According to r2SCAN, Fe5GaGe2 (I4/mmm) has a calculated E_gap of 0.00 eV.
At the r2SCAN+U+rVV10 level, ScInVCl6 (P-31c) shows a calculated E_gap of 2.13 eV.
According to r2SCAN, Pd3Ga (I4/mcm) has a calculated E_gap of 0.00 eV.
At the HSE06 level, CsV3O(PO4)(P2O7)2 (Cm) shows a calculated E_gap of 2.37 eV.
At the HSE06 level, Li2Ca2US6 (C2/m) shows a calculated E_gap of 2.37 eV.
According to r2SCAN, LaFeAl4 (Pmma) has a calculated E_gap of 0.00 eV.
At the HSE06 level, NiMoO(PO4)2 (Pnma) shows a calculated E_gap of 2.29 eV.
At the GW (G0W0@r2SCAN) level, manganese thiochromite (C2/m) shows a calculated E_gap of 1.68 eV.
According to HSE06, CdZn4Te4S (Imm2) has a calculated E_gap of 2.02 eV.
According to HSE06, FeHfTaO6 (P42nm) has a calculated E_gap of 3.63 eV.
At the HSE06 level, LaMgGeBr (R-3m) shows a calculated E_gap of 1.28 eV.
According to r2SCAN+U, YFeW2O8 (P-1) has a calculated E_gap of 0.91 eV.
At the HSE06 level, Cs9InO4 (I4/mcm) shows a calculated E_gap of 0.00 eV.
According to r2SCAN+U, Ba10MgMn6O24F2 (P1) has a calculated E_gap of 1.37 eV.
According to HSE06, Cu6SnO8 (Fm-3m) has a calculated E_gap of 2.49 eV.
At the HSE06 level, Ba4Si3Br2 (P21/c) shows a calculated E_gap of 0.70 eV.
At the r2SCAN level, BaAg2Al3 (P6/mmm) shows a calculated E_gap of 0.00 eV.
At the r2SCAN level, BaPt4Ge12 (Im-3) shows a calculated E_gap of 0.00 eV. Experimentally, it has a band gap of 0 eV (a metal, no gap).
At the HSE06 level, HgAsP (P-1) shows a calculated E_gap of 0.00 eV.
At the r2SCAN level, VNi2PdPt (P21/m) shows a calculated E_gap of 0.00 eV.
At the r2SCAN level, Ti5RhPt2 (P-4m2) shows a calculated E_gap of 0.00 eV.
At the HSE06 level, CuSc2(P2O7)2 (P21/c) shows a calculated E_gap of 4.14 eV.
According to HSE06, C14H14AgN5O3 (P2/c) has a calculated E_gap of 2.97 eV.
According to HSE06, PbHgNpBr6 (P-31c) has a calculated E_gap of 1.13 eV.
At the r2SCAN+U level, KMnHP3O10 (P-1) shows a calculated E_gap of 1.50 eV.
At the HSE06 level, Cs5InCl6 (C2/m) shows a calculated E_gap of 4.89 eV.
At the r2SCAN level, MgNi9Ge2 (P4/mmm) shows a calculated E_gap of 0.00 eV.
At the HSE06 level, Sr2PrPaBi4 (P2/m) (remark: 4f levels left out) shows a calculated E_gap of 0.36 eV.
According to HSE06, Ba3Ca3Cr2N8 (P212121) has a calculated E_gap of 2.64 eV.
According to HSE06, C14H18F6N2O2 (P-1) has a calculated E_gap of 5.63 eV.
At the HSE06 level, NaBa2NpO6 (Fm-3m) shows a calculated E_gap of 3.15 eV.
At the r2SCAN+rVV10 level, Cs5NbS4F2 (Amm2) shows a calculated E_gap of 3.10 eV.